DFT results

Experimentally, Nb (Im-3m) has a volume of 17.98 Å³/atom (diffraction).
Task: estimate the optB86b-vdW result for bcc niobium.
Answer: volume per atom 18.0 Å3/atom

Q: What does GGA-PBEsol give for CuAu-ordered InGaSb2?
A: The volume per atom is 31.6 Å3/atom.

Task: estimate the DFT-LDA result for NiAl2 [Fm-3m].
Answer: volume per atom 14.5 Å3/atom

Q: What does HSE give for Ge2ZrTiO6 [R3m] (-2.4% uniaxial strain along [0001])?
A: The calculated bandgap is 3.56 eV.

Q: What does PBE+U give for Gd2FeRh5B2 [P4/mbm]?
A: The ΔEf is -0.57 eV atom⁻¹.

When PbSiO3 (P2/c) is measured, the bulk modulus is 52 GPa (synchrotron X-ray diffraction in a diamond anvil cell with helium).
Q: What does MACE-MPA-0 (machine-learned potential) give for lead metasilicate (PbSiO3) [Pm-3m]?
A: The bulk modulus B is 148 GPa.

Q: What does GGA-PBEsol give for NbTaGa6 [C2/m]?
A: The ρ is 9.242 g/cc, the nearest-neighbor distance averaged over all atoms is 2.676 Å, the length of lattice vector a is 9.464 Å, the b lattice parameter is 3.786 Å, the unit-cell edge length c is 7.574 Å and the conventional unit cell angle β is 113.6 degrees.

Q: What does GGA-PBEsol give for HfWN2 [P-6m2] (on the lattice of TiWN2)?
A: The density of states N(E) averaged over approximately EF ± 0.2 eV is 0.196 states/eV per atom and the mean Fermi speed is 3.218 10⁵ m/s.

Task: estimate the GGA-PBEsol result for Ca2ZnN2 [I4/mmm] (ε_biax = +1.6% in the (001) plane).
Answer: harmonic mean of the directional hole effective masses 0.765 m_0, strain-induced change in total energy 4.035 meV/atom and average in-plane stress (tensile positive) 2.618 GPa

Task: estimate the rev-vdW-DF2 result for PtPdSe3S [P21] (-1.5% uniaxial strain along [010]).
Answer: strain-induced change in total energy 1.853 meV/atom and uniaxial stress σ (positive in tension) -1.782 GPa

In experiments on unstrained AlRu (Pm-3m), the band gap is 0 eV (metallic, no gap).
Task: estimate the WC result for B2 AlRu [Pm-3m] (on the lattice of TiRu).
Answer: calculated bandgap 0.00 eV

Task: estimate the GGA-PBEsol result for LiGaVS4 [Imma] (+3% biaxial strain in the (100) plane).
Answer: density of states N(E) averaged over approximately EF ± 0.4 eV 0.445 states/eV per atom, spin polarization P close to the Fermi level 57.42 %, largest on-site spin moment 0.923 μB and average in-plane stress (tensile positive) 2.909 GPa